First-principles data

Ta2Zn3Al3 (space group Pmmm) by PET-OMat-S (machine-learned potential) → volume 15.5 Å³/atom
Mg5ZnS4TeSe (space group Pm) by DFT-HSE06 → theoretical smallest direct gap 2.394 eV
CaSrCrSnO6 (space group F-43m) by DFT-r2SCAN → net moment 0.20 μB/atom
TaCl3Br (space group C2/m) by HSE06+D3(BJ) → bulk modulus 20 GPa
C16H10ZnN4O2 (space group P-1) by DD-RSH-CAM → theoretical band gap 4.71 eV
CaLaIrPt (space group Amm2) by PET-OMat-S (machine-learned potential) → energy of formation -0.75 eV/atom
BiTe (space group Fm-3m), -1.5% biaxial strain in the (001) plane by OFR2 → density of states within about 0.2 eV of the Fermi level 0.759 states/eV per atom, mean Fermi velocity 11.80 10⁵ m/s, energy relative to the unstrained cell 6.964 meV/atom, mean in-plane stress, positive in tension -2.287 GPa
CV2 (space group P-3m1) by GFN1-xTB (tight binding) → volume 10.9 Å³/atom; vs experiment: CV2 (Pbcn): volume = 10.99 Å³/atom (diffraction)
Ba2Au6SiGe (space group P4mm) by DFT-r2SCAN → volume 23.2 Å³/atom
Sn6C5Si5 (space group P3m1) by DFT-r2SCAN → energy of formation 0.65 eV/atom
C6F4I2 (space group P2_1/c) by rVV10 → mean electron mass 0.63 m_e
alpha-plumbous oxide, +6.75% shear deformation between [100] and [001] by rVV10 → theoretical smallest direct gap 2.023 eV; vs experiment: unstrained PbO (P4/nmm): smallest direct gap = 2.84 eV (300 K, optical absorption)